First-principles data

| Compound | Symmetry | System | Theory | Remark | Result | experimental value |
|---|---|---|---|---|---|---|
| tetragonal Sr2MgWO6 | - | -1% biaxial strain in the (001) plane | DFT-r2SCAN | without LO-TO splitting | highest-frequency Γ mode without LO–TO splitting 861 cm⁻¹ | unstrained Sr2MgWO6 (I4/m): highest zone-centre phonon 857 cm⁻¹ (powder, Raman) |
| MoTe2 | - | sheet, +0.5% biaxial strain in its plane | DFT-HSE06 | - | calculated band gap 1.5 eV | - |
| InGaAlP3 | Cm | - | DFT-r2SCAN | - | mass density 3.832 g cm⁻³; mean nearest-neighbour distance 2.390 Å; cell parameter a 13.14 Å; lattice parameter b 3.956 Å; cell length c 5.614 Å; angle between the a and c axes of the conventional cell 115.3 deg | - |
| Fe2Co2PdNi3 | Pmm2 | - | DFT-PBEsol | - | formation energy 0.0 eV per atom | - |